Simulation summary

When MgSnN2 in P3m1 is calculated with DFT-PBE, the cell volume per atom is 14 Å³/atom. When Al2GeSiO7 in Cm is calculated with HSE06@PBE, the calculated bandgap is 5.6 eV. When CaPbTi2O6 in P4mm is calculated with GLLB-SC, the electron band mass is 1.15 m0. We ran DFT-PBEsol on YGaGe in P-62m and found that its cell volume per atom is 20 Å³/atom. We ran PET-OMat-S (machine-learned potential) on MnMo3 in R-3m and found that its ΔHf is 0.1 eV atom⁻¹. We ran SevenNet-l3i5 (machine-learned potential) on VNb2CN2 in C2/m (at 8 gigapascals) and found that its cell volume per atom is 10 Å³/atom. We ran DFT (r2SCAN) on rock-salt SrS in Fm-3m (at 4.5 GPa) and found that its cell length a is 5.901 angstrom, its density ρ is 3.869 g cm⁻³, its mean nearest-neighbour (NN) spacing is 2.950 angstrom, its shortest Sr–neighbor distance in the first coordination shell is 2.950 angstrom, its distance from strontium to the furthest atom in its first coordination sphere is 2.950 angstrom and its ΔV/V0 is -7.066 %. In experiments on SrS (NaCl type, Fm-3m) at ambient pressure, the density is 3.7 g/cm³. In experiments on SrS (cubic, Fm-3m) at ambient pressure, a = 6.02 Å. When Ge2As2Te5 in P-3m1 is calculated with DFT (r2SCAN), the calculated lowest direct bandgap is 0.324 eV. We ran DFT-PBE on an isolated sheet of W2S3Se (in-plane strain: -2%, biaxial) (remark: doubtful) and found that its E_vac − E_VBM is 5.7 eV. When Pb2SnS3 in P-3m1 is calculated with DFT-PBEsol, the density ρ is 6.960 g cm⁻³, the mean nearest-neighbour (NN) spacing is 2.913 angstrom, the cell length a is 4.136 angstrom, the c-axis length is 10.13 angstrom and the average of the 6 shortest interatomic distances from the S site is 2.925 angstrom. We ran PET-MAD-S 1.6 (machine-learned potential) on Ti4AlN3 in P63/mmc (+1.2% uniaxial strain along [11-20]) and found that its strain energy Es is 1.531 meV/atom and its uniaxial stress (tension positive) is 3.667 GPa. When LaScTa2O8 in Cm (+2% biaxial strain in the (001) plane) is calculated with DFT-PBEsol, the calculated bandgap is 3.2 eV. We ran PBE+U on MnNi2O4 in Fd-3m and found that its cell length a is 8.391 angstrom. We ran DFT-PBE on GeSi3O8 in Cmmm and found that its cell volume per atom is 8 Å³/atom. We ran DFT-PBEsol on Mg2NF in R3m and found that its cell volume per atom is 13 Å³/atom. In experiments on Mg2NF (I41/amd), the volume is 11.00 Å³/atom (diffraction). We ran PBE+D3(BJ) on HfTe2 in P-3m1 and found that its cell volume per atom is 29 Å³/atom. We ran DFT-PBE on Ba2TiPbO6 in Amm2 (biaxial ε∥ = +3%, (001) plane) and found that its strain energy Es is 16.91 meV/atom and its average in-plane stress (σxx + σyy)/2 (tensile > 0) is 5.862 GPa. We ran SevenNet-0 (machine-learned potential) on Zr2V2WMo in C2/m and found that its lowest ω_opt(Γ) (< 0 if imaginary) is 52.81 cm-1. When cubic ZrO2 is calculated with r2SCAN+rVV10, the ΔHf is -3.8 eV atom⁻¹. Measurements on ZrO2 (monoclinic, P21/c) find a formation enthalpy of -258.5 kcal/mol (298 K). We ran DFT-PBE on Pb2FeNbO6 in P4/mmm (biaxial ε∥ = +1%, (100) plane) and found that its cell volume per atom is 13 Å³/atom. When Rb2PdTe2 in Immm is calculated with PET-OMat-S (machine-learned potential), the lowest ω_opt(Γ) (< 0 if imaginary) is 44.89 cm-1. When Na2Ni2O3F2 in C2 is calculated with DFT (r2SCAN), the magnetic moment per atom is 0.0 μ_B/atom. When 2H-WSe2 in P63/mmc (+1.5% shear strain between [1-100] and [0001]) is calculated with DFT (LDA), the hole effective mass mh* harmonically averaged over directions is 0.837 m0. In experiments on WSe2 (1H monolayer, P63/mmc), the hole mass is 0.42 m_e (monolayer, doped, scanning SET compressibility). We ran DFT (LDA) on Cu4In3ScO8 in P2/m (in the Cu4In3GaO8 lattice) (remark: doubtful) and found that its hole effective mass mh* harmonically averaged over directions is 2.949 m0. When PdCo2Ni in Pmm2 is calculated with DFT-PBE, the cell volume per atom is 12 Å³/atom. We ran BLYP on PbOsAs2 in R3m (at 4 gigapascals) and found that its mean density of states in a window of roughly ±0.2 eV centred on EF is 0.881 states/eV per atom and its ⟨vF⟩ is 3.348 10⁵ m/s. When GaBNP in P-6m2 (biaxial ε∥ = +2.4%, (0001) plane) is calculated with RPBE+D3, the cell volume per atom is 16 Å³/atom. We ran PBE0@PBE on ZrSi4C5 in P3m1 and found that its calculated lowest direct bandgap is 2.161 eV. When GaAlN2 in P3m1 (biaxial ε∥ = +1.5%, (0001) plane) is calculated with HSE06@PBE, the calculated bandgap is 3.6 eV. We ran DFT-PBE on Sr2ZrTiO6 in Pmm2 and found that its ΔHf is -3.2 eV atom⁻¹. We ran DFT-PBEsol on PdNi2 in Immm ((010) in-plane biaxial strain of +2%, no out-of-plane cell relaxation) and found that its mean density of states in a window of roughly ±0.2 eV centred on EF is 1.700 states/eV per atom, its DOS spin polarization near EF is -81.75 %, its highest spin magnetic moment among all atomic sites is 0.724 μ_B, its strain energy Es is 12.51 meV/atom and its average in-plane stress (σxx + σyy)/2 (tensile > 0) is 8.091 GPa. We ran DFT-PBEsol on MnCoSn2 in Fm-3m (remark: not the ground state) and found that its cell volume per atom is 16 Å³/atom.